germanium carbide in P6_3/mmc | rev-vdW-DF2 | lattice constant a 3.233 Å | lattice constant c 7.174 Å | density 4.328 g/cm³ | mean distance to the nearest neighbour 1.867 Å
Ti4In2CO in P-3m1 | PBEsol | volume 14.3 Å³/atom
K4CoZn3F12 in Cmmm | PBE+U | lattice constant a 8.258 Å | lattice constant b 16.52 Å | lattice constant c 4.130 Å
PbGeCSe in R3m, on the lattice of PbSnCSe | rev-vdW-DF2 | computed band gap 0.00 eV
boron subphosphide in R-3m, at 1.5 GPa | WC | computed band gap 2.36 eV [experimental value: B6P (R-3m) at ambient pressure: band gap 3.3 eV (300 K, indirect)]
NdRuO3 in Pm-3m | PBE | magnetic moment 0.42 μB/atom
ruthenium in Fm-3m | PBE | volume 13.8 Å³/atom [experimental value: Ru (P63/mmc): volume 13.57 Å³/atom (diffraction)]
Sb2FeGaO6 in R3 | PBE | electron effective mass 5.10 m_e
IrPdSi2 in Pmn2_1 | SevenNet-0 (machine-learned potential) (remark: doubtful: it relaxed to a cell whose proportions differ from the given one's by over 8%) | lowest optical phonon at the zone centre (negative if imaginary) 53.11 cm⁻¹
TiMoS4 in P-6m2 | LDA (remark: doubtful: it includes the strain energy of another functional's geometry) | formation energy -1.20 eV/atom
ScInAl2O6 in P-3m1 | GW (G0W0 from PBE) | computed smallest direct gap 4.947 eV
PbZrTe3 in P4mm | HSE06@PBE | computed band gap 0.70 eV
MnFePd3Ni3 in Pmm2 | PET-OMat-S (machine-learned potential) | volume 13.1 Å³/atom
Al2PAs in R3m | PBE+D3(BJ) (remark: doubtful: it includes the strain energy of another functional's geometry) | energy relative to the Cm structure 1.29 meV/atom
LaGa2 in P6/mmm, on the lattice of LaCu2 | PBEsol | density of states within about 0.2 eV of the Fermi level 0.578 states/eV per atom | mean Fermi velocity 4.546 10⁵ m/s
TaWSe3Te in P3m1 | PBE+D3(BJ) | density 9.312 g/cm³ | mean distance to the nearest neighbour 2.599 Å | lattice constant a 3.399 Å | lattice constant c 13.00 Å | mean distance from the Ta site to its 6 nearest neighbours 2.673 Å
SnGeSi2O8 in Pm | LDA | volume 9.0 Å³/atom
Hf3Ta2Se8Te2 in P3m1, at 2 GPa | PBE+D3(BJ) | density of states within about 0.4 eV of the Fermi level 0.389 states/eV per atom
La5YO9 in P3m1 | SevenNet-l3i5 (machine-learned potential) | bulk modulus 114 GPa
Ti3Co2Al2 in C2/m, -1.5% biaxial strain in the (001) plane | PBEsol | lattice constant a 10.23 Å | lattice constant b 2.851 Å | lattice constant c 6.681 Å | density 5.503 g/cm³ | mean distance to the nearest neighbour 2.487 Å | shortest distance from Al to its first shell of neighbours 2.452 Å
BaZrSi2O7 in Imma | SevenNet-l3i5+D3(BJ) (machine-learned potential) (remark: without LO-TO splitting) | highest zone-center phonon 913 cm-1
hcp iridium in P6_3/mmc, at 20 GPa | r2SCAN | lowest optical phonon at the zone centre (negative if imaginary) 135.1 cm⁻¹
AuZn3 in Pm-3m | PBEsol | lattice constant a 3.880 Å | density 11.18 g/cm³ | mean distance to the nearest neighbour 2.744 Å
CsKMgTe2 in P-4m2 | r2SCAN | computed smallest direct gap 2.012 eV
GaAlB2N4 in P3m1, -0.75% biaxial strain in the (0001) plane | PBEsol | volume 8.3 Å³/atom
InAl3O6 in Cm | HSE06@PBE | computed smallest direct gap 5.237 eV
BaMnAsBi in I4/mmm | PBE | volume 29.1 Å³/atom
cubic CaTiO3 in Pm-3m | PET-MAD-S 1.6 (machine-learned potential) | bulk modulus 188 GPa [experimental value: CaTiO3 (orthorhombic perovskite, Pnma): bulk modulus 170.9 GPa (single crystal, single-crystal XRD equation of state)]
manganese phosphide in Pnma, on the lattice of MnAs | PBEsol | density of states within about 0.4 eV of the Fermi level 0.663 states/eV per atom | spin polarisation near the Fermi level -42.04 % | largest spin moment on one atom 1.743 μB [experimental value: unstrained MnP (Pnma): ordered moment 1.3 μB (for Mn)]
kesterite CZTSe, -0.75% biaxial strain in the (001) plane | PBEsol | volume 22.5 Å³/atom [experimental value: unstrained Cu2ZnSnSe4 (I-42m): volume 22.93 Å³/atom (diffraction)]
zinc blende mercury selenide, at 0.5 GPa | PBE | volume 30.5 Å³/atom [experimental value: HgSe (F-43m) at ambient pressure: volume 27.98 Å³/atom (diffraction)]
Ge2NPO in Cc, +2.4% biaxial strain in the (001) plane | PBEsol | lattice constant a 9.722 Å | lattice constant b 6.347 Å | lattice constant c 5.581 Å | density 4.005 g/cm³ | mean distance to the nearest neighbour 1.908 Å | shortest distance from P to its first shell of neighbours 2.288 Å